Computed values

Formula  Symmetry  Case  Functional  Remark  Result  experiment
copper(I) iodide (CuI)  P3m1, no. 156  -  LDA  -  conduction-band effective mass 0.19 m_0  CuI (F-43m): electron mass = 0.3 m_e (from emission band temperature shift, exciton-electron collision emission)
calcium diantimonide (CaSb$_2$)  P2$_1$/m, no. 11  (010) surface plane, 6.4 Å slab  PBE  -  WF 3.99 eV  -
D019 Mg$_3$Sn  -  -  MACE-MPA-0 (machine-learned potential)  -  formation energy per atom -0.11 eV atom⁻¹  -
Ta$_2$Mo$_2$O$_{11}$  R$\bar{3}$m, no. 166  -  PBE+D3(BJ)  -  volume per atom 15.7 Å³ per atom  -
Ga$_3$NAs$_2$  P3m1, no. 156  -  PBE+D3(BJ)  -  electronic density of states near the Fermi level (within about 0.4 eV) 0.097 states/eV per atom  -
YCI  -  neutral vacant iodine site (Va$_\text{I}$) in a sheet, 24-atom supercell  PBEsol  -  electronic density of states near the Fermi level (within about 0.4 eV) 0.287 states/eV per atom  -
rhombohedral ZnIn2S4  R3m  -  LDA  -  volume per atom 22.0 Å³ per atom  volume = 22.65 Å³/atom (diffraction)
Pb$_5$S$_2$Se$_2$Te  R$\bar{3}$m, no. 166  (11$\bar{2}$0) surface plane, 4.3 Å slab  HSE03  -  calculated band gap 1.86 eV  -
gallium arsenide (GaAs)  -  (110) surface plane, 10.1 Å slab  HSE06@PBE  -  calculated E$_g$^dir 1.677 eV  bulk GaAs (F-43m): band gap = 1.42 eV (300 K, bulk)
zirconium nitride fluoride (ZrNF)  F$\bar{4}$3m, no. 216  (110) surface plane, 3.6 Å slab  PBEsol  -  E$_{surf}$ 0.68 J m⁻²  -
RuO2  Pa-3  neutral N interstitial, 24-atom cell, O-rich  r2SCAN  doubtful: it includes the strain energy of another functional's geometry  formation enthalpy 5.77 eV  -
SiGe$_2$C  P$\bar{4}$m2, no. 115  -  PBE  -  electronic density of states near the Fermi level (within about 0.4 eV) 0.057 states/eV per atom  -
Sr$_2$NbPbO$_6$  P4/mmm, no. 123  -  PBE  -  electronic density of states near the Fermi level (within about 0.4 eV) 0.100 states/eV per atom  -
BaSiN$_2$  Cmce, no. 64  (001) surface plane, 11.3 Å slab  HSE06@PBE  -  EA 0.98 eV  -
full-Heusler Co$_2$MnSi  -  (110) surface plane, 7.9 Å slab  PBEsol  -  magnetization M 1.11 μB per atom  -
NiAs-type titanium monosulfide  -  -  LDA  -  unit-cell edge length a 3.183 Å; lattice parameter c 6.348 Å; crystal density 4.765 g/cc; mean nearest-neighbour distance 2.428 Å; minimum interatomic distance 2.428 Å  a = 3.3, c = 6.44 Å (NiAs type, low-temperature form), density = 4.46 g/cm³ (hexagonal, theoretical density)
BaCaAl7Ga  P2  -  MACE-MPA-0 (machine-learned potential)  -  formation energy per atom -0.23 eV atom⁻¹  -
CoNiAl$_2$  P2$_1$, no. 4  (001) surface plane, 13.7 Å slab  PBEsol  -  mean nearest-neighbour distance 2.373 Å; film thickness (nucleus to nucleus) 12.94 Å; minimum interatomic distance 2.317 Å  -
Fe$_4$Te$_3$S$_5$  R3, no. 146  -  PBE  -  volume per atom 15.9 Å³ per atom  -
hexagonal-diamond germanium  -  (11$\bar{2}$0) surface plane, H-terminated 6.0 Å slab  LDA  -  valence band maximum below the vacuum level 5.09 eV  -
In$_3$GaN$_2$As$_2$  Fmm2, no. 42  -  PET-OMat-S (machine-learned potential)  -  formation energy per atom 0.03 eV atom⁻¹  -
Cd2ZrO4  I41/amd  N substituting for O, 1 in 16  PBE  -  cell spin magnetic moment 1 μ_B; largest on-site spin moment 0.493 μ_B  -
vanadium(III) oxychloride (VOCl)  Pmmn, no. 59  2D sheet, 2 monolayers  r2SCAN+rVV10  -  valence band maximum below the vacuum level 5.61 eV  -
SnGeSSe  Pm  sheet, 2 layers  LDA  doubtful  valence band maximum below the vacuum level 4.81 eV  -
NbSSe  P-3m1  -  PBE+D3(BJ)  -  unit-cell edge length a 3.367 Å; lattice parameter c 12.20 Å; crystal density 5.656 g/cc; mean nearest-neighbour distance 2.505 Å; mean interlayer distance 6.098 Å  -
rhombohedral Sb2Se3  R-3m  sheet, 2 layers  PBEsol+D3(BJ)  -  valence band maximum below the vacuum level 5.23 eV  Sb2Se3 (orthorhombic, Pbnm setting, Pnma): ionisation energy = 5.13 eV ((100) face, XPS valence band edge and secondary electron cut-off)
Si$_8$Ge$_3$C$_5$  I$\bar{4}$m2, no. 119  -  PBEsol  -  calculated band gap 0.00 eV  -
ε-FeSi  P213  (001) surface, 8.8 Å film  LDA  doubtful: it includes the strain energy of another functional's geometry  E$_{surf}$ 2.88 J m⁻²  -
MgZnO$_2$  R$\bar{3}$m, no. 166  (11$\bar{2}$0) surface plane, 6.1 Å slab  PBE+D3(BJ)  -  calculated E$_g$^dir 1.022 eV  MgZnO2 (alloy, P63mc): band gap = 4.5 eV (film)
CdAl2HfO6  P-3m1  Ag substituting for Cd, 1 in 4  PBEsol+U  -  cell spin magnetic moment 1 μ_B; largest on-site spin moment 0.423 μ_B  -
stannite copper cobalt tin sulfide  -  antimony atom occupying a cobalt lattice site (Sb$_\text{Co}$), on 1 of 4 sublattice sites  r2SCAN+rVV10  doubtful: it includes the strain energy of another functional's geometry  substitutional energy 2.58 eV  -
magnesium alanate (MgAl$_2$H$_8$)  -  2D sheet  r2SCAN  -  EA 2.83 eV  -